Calculated properties

MnTaN<sub>2</sub>(114) surface (space group #63); r2SCAN+rVV10; surface energy σ 2.40 J/m²
Cs<sub>3</sub>Li<sub>2</sub>SiSe<sub>2</sub> (space group #111); r2SCAN+rVV10; cell volume per atom 31.2 A^3/atom
KGdI4 (space group P2/m); PBEsol ΔSCF, scaled to measurement; estimated position of the lowest-energy 4f–5d absorption of trivalent cerium 3.15 eV
MgBe<sub>3</sub>Te<sub>4</sub> (space group #186); r2SCAN+rVV10; K<sub>0</sub> 53 GPa
TlIn<sub>18</sub>Sb<sub>5</sub>S<sub>36</sub>(101) surface (space group #6); DFT-r2SCAN; surface energy σ 0.15 J/m²
tetragonal AgGaS<sub>2</sub>; DFT-HSE06; calculated bandgap 2.25 eV; vs measured: band gap 2.75 eV (298 K)
MgSc2HfSe6 (space group R3); DFT-r2SCAN; net magnetic moment μ 0.00 Bohr magnetons per atom
RbNbO<sub>3</sub>(211) surface (space group #221); r2SCAN+rVV10; surface energy σ 0.76 J/m²
Zn2P2S6 (space group C2/m); r2SCAN+rVV10; cell volume per atom 19.8 A^3/atom
TiV<sub>2</sub>O<sub>4</sub> (space group #1); DFT-r2SCAN (remark: the magnetic order is undecided); highest magnetic moment on any atom 1.74 Bohr magnetons; volume magnetization μ<sub>0M</sub> 0.11 T; spin polarization ratio at the Fermi energy (absolute value) 100 %; lowest energy among non-FM spin configurations, referenced to FM -69 meV per magnetic atom
TbCoSi<sub>3</sub> (space group #107); DFT-r2SCAN; cell volume per atom 15.5 A^3/atom
Na2LiSb (space group F-43m), (111) surface; r2SCAN+rVV10 (remark: may be polar); surface energy σ 0.58 J/m²
cubic NiP<sub>2</sub>(100) surface, spin-restricted; DFT-r2SCAN; surface energy σ 1.14 J/m²
Ni<sub>2</sub>ZnSi(001) surface (space group #123), spin-restricted; DFT-r2SCAN; electron work function 3.92 eV
La<sub>7</sub>Al<sub>8</sub>ThO<sub>24</sub>(10-14) surface (space group #155); DFT-r2SCAN; surface energy σ 1.61 J/m²
CaSnN2 (space group R-3m); r2SCAN+rVV10; net magnetic moment μ 0.00 Bohr magnetons per atom
π-DyBO<sub>3</sub>; G0W0@r2SCAN (remark: 4f levels left out); minimum direct G0W0 band gap (r2SCAN starting point) 8.47 eV; offset of the smallest direct gap above the band gap in G0W0 starting from r2SCAN 0.02 eV
LuAsO4 (space group Cmcm); DFT-r2SCAN; ΔH<sub>f</sub> -2.48 eV/atom
Ti<sub>3</sub>BeGe<sub>4</sub>Sb<sub>2</sub> (space group #129); DFT-r2SCAN; crystal density 6.76 g cm⁻³; energy relative to competing phases 20 meV per atom; E<sub>coh</sub> per atom 4.24 eV/atom; N(E<sub>F</sub>) 0.32 per eV per atom
CuMn14S14At (space group I-4); DFT-HSE06; net magnetic moment μ 0.00 Bohr magnetons per atom
Zr<sub>4</sub>W<sub>3</sub>Re<sub>5</sub> (space group #166); DFT-r2SCAN; elastic shear modulus 66 GPa; Young's modulus 182 GPa
Hf<sub>4</sub>Ta<sub>4</sub>GeSi<sub>8</sub>As<sub>3</sub>SeS<sub>3</sub> (space group #8); DFT-r2SCAN; crystal density 8.92 g cm⁻³; energy relative to competing phases 40 meV per atom; E<sub>coh</sub> per atom 5.77 eV/atom; N(E<sub>F</sub>) 0.20 per eV per atom
K<sub>4</sub>Ba<sub>8</sub>SbAs<sub>3</sub>O<sub>4</sub> (space group #6); r2SCAN+rVV10; ΔH<sub>f</sub> -1.72 eV/atom
Cs<sub>4</sub>TaAsS<sub>3</sub> (space group #1); HSE06+D3; ΔH<sub>f</sub> -1.18 eV/atom